1. CdI2-type vanadium(II) chloride in P-3m1, #164: vdW-DF3-opt2 (remark: in its own antiferromagnetic order) magnetization M 0.00 μ_B/atom
2. CdI2-type titanium dichloride in P-3m1, #164: optB86b-vdW (remark: in its own antiferromagnetic order) magnetization M 0.00 μ_B/atom
3. NiPS3 (nickel phosphorus trisulfide) in C2/m, #12: MS2 (remark: in its own antiferromagnetic order) magnetization M 0.00 μ_B/atom
4. LuFe2O4 in R-3m, #166: r²SCAN+D3 (remark: D3 may have made this false; in its own antiferromagnetic order) magnetization M 0.00 μ_B/atom; vs experimental value: net moment 0.414 μB/atom (a saturated moment, from the magnetisation)
5. UO (uranium monoxide) in Fm-3m, #225: r²SCAN+rVV10 magnetization M 1.06 μ_B/atom
6. L10 platinum manganese: revPBE+D3 (remark: in its own antiferromagnetic order) magnetization M 0.00 μ_B/atom
7. α-manganese arsenide in P63/mmc, #194: BEEF-vdW magnetization M 1.64 μ_B/atom; vs experimental value: saturation moment per atom 1.7 μB (NiAs type, extrapolated to 0 K, magnetization)
8. B2 cobalt aluminide in Pm-3m, #221: OFR2 magnetization M 0.00 μ_B/atom
9. inverse spinel cobalt gallate in Imma, #74: RPBE (remark: in its own antiferromagnetic order) magnetization M 0.00 μ_B/atom
10. B2 YRh: DFT-HSE06 magnetization M 0.05 μ_B/atom
11. TmFeO3 in Pnma: r²SCAN0 (remark: in its own antiferromagnetic order; 4f moments left out) magnetization M 0.00 μ_B/atom
12. cubic Laves phase LaRh2: revPBE magnetization M 0.00 μ_B/atom
13. TiNiSb in F-43m: RPBE magnetization M 0.00 μ_B/atom
14. Mo2S3 (molybdenum sesquisulfide) in P21/m, #11: PBE0 magnetization M 0.08 μ_B/atom
15. fcc iridium in Fm-3m, #225: rev-vdW-DF2 magnetization M 0.00 μ_B/atom
16. CrCl2 (chromium(II) chloride) in Pnnm, #58: vdW-DF2 (remark: in its own antiferromagnetic order) magnetization M 0.00 μ_B/atom